We ran isotropic Eliashberg theory in PBEsol on PdAuPb2 in P-3m1 and found that its T_c (isotropic Migdal–Eliashberg) is 0.9 K.

When TlInPb2 in P4/mmm is calculated with isotropic Eliashberg theory in PBEsol, the T_c (isotropic Migdal–Eliashberg) is 3.9 K.

We ran isotropic Eliashberg theory in PBEsol on Mg₂Cd in No. 63 and found that its T_c (isotropic Migdal–Eliashberg) is 0.0 K.

We ran isotropic Eliashberg theory in PBEsol on ThSbSe in No. 129 and found that its T_c (isotropic Migdal–Eliashberg) is 0.0 K.

We ran isotropic Eliashberg theory in PBEsol on IrZn₂ in No. 123 and found that its T_c (isotropic Migdal–Eliashberg) is 0.0 K. In experiments on IrZn2 (phase not stated), the superconducting temperature is 0.78 K.

We ran isotropic Eliashberg theory in PBEsol on Ti2AlO in P63/mmc and found that its T_c (isotropic Migdal–Eliashberg) is 4.9 K.

When β′-CuZn is calculated with isotropic Eliashberg theory in PBEsol, the T_c (isotropic Migdal–Eliashberg) is 0.0 K.

We ran isotropic Eliashberg theory in PBEsol on V₆OsPd in No. 200 and found that its T_c (isotropic Migdal–Eliashberg) is 0.0 K.

We ran isotropic Eliashberg theory in PBEsol on B19 MoIr in Pmma and found that its T_c (isotropic Migdal–Eliashberg) is 1.0 K. Measurements on MoIr (Pmma) find a superconducting temperature of 8.8 K (orthorhombic).

We ran isotropic Eliashberg theory in PBEsol on BaPdCd in No. 194 and found that its T_c (isotropic Migdal–Eliashberg) is 0.0 K.

We ran isotropic Eliashberg theory in PBEsol on Heusler Ru₂HfAl and found that its T_c (isotropic Migdal–Eliashberg) is 0.4 K.

We ran isotropic Eliashberg theory in PBEsol on LiCuAs in No. 216 and found that its T_c (isotropic Migdal–Eliashberg) is 0.3 K.

We ran isotropic Eliashberg theory in PBEsol on Ba₂Au in No. 166 and found that its T_c (isotropic Migdal–Eliashberg) is 0.0 K.

We ran isotropic Eliashberg theory in PBEsol on LuSi in No. 63 and found that its T_c (isotropic Migdal–Eliashberg) is 0.0 K.

When Li₂CuGe in No. 216 is calculated with isotropic Eliashberg theory in PBEsol, the T_c (isotropic Migdal–Eliashberg) is 0.0 K.

We ran isotropic Eliashberg theory in PBEsol on PdAuBi₂ in No. 164 and found that its T_c (isotropic Migdal–Eliashberg) is 0.6 K.

When W2MoTc in Fm-3m is calculated with isotropic Eliashberg theory in PBEsol, the T_c (isotropic Migdal–Eliashberg) is 9.1 K.

We ran isotropic Eliashberg theory in r2SCAN on Th₂ReTc₂Al in No. 63 and found that its T_c (isotropic Migdal–Eliashberg) is 4.1 K.

When PdH in No. 160 is calculated with isotropic Eliashberg theory in r2SCAN, the T_c (isotropic Migdal–Eliashberg) is 30.3 K. When PdH (Fm-3m) is measured, the superconducting temperature is 9 K (approximate, H/Pd about 1).

When Li2RhIn in F-43m is calculated with isotropic Eliashberg theory in PBEsol, the T_c (isotropic Migdal–Eliashberg) is 0.0 K.

When spinel CuCo₂S₄ is calculated with isotropic Eliashberg theory in r2SCAN, the T_c (isotropic Migdal–Eliashberg) is 2.1 K. Measurements on it find a superconducting temperature of 4.2 K (by resistivity, susceptibility and heat capacity, on a polycrystal).

We ran isotropic Eliashberg theory in PBEsol on SrAuBi in No. 186 and found that its T_c (isotropic Migdal–Eliashberg) is 0.0 K.

We ran isotropic Eliashberg theory in r2SCAN on La₂CH in No. 166 and found that its T_c (isotropic Migdal–Eliashberg) is 0.8 K.

When rhombohedral MoB₂ is calculated with isotropic Eliashberg theory in PBEsol, the T_c (isotropic Migdal–Eliashberg) is 0.4 K.